Benchmark for LaTaO4 (Pbca)

### Volume
| source | value | notes |
|---|---|---|
| r2SCAN+SOC | 13.84 Å³/atom | calculated |
| HSEsol | 13.52 Å³/atom | calculated |
| r2SCANh | 13.79 Å³/atom | calculated |
| DFT (r2SCAN) | 13.85 Å³/atom | calculated |
| MACE-MPA-0 (machine-learned potential) | 14.23 Å³/atom | calculated |
| DFT (PBEsol) | 13.63 Å³/atom | calculated |
| hybrid DFT (HSE06) | 13.83 Å³/atom | calculated |
| lab | 13.66 Å³/atom | diffraction |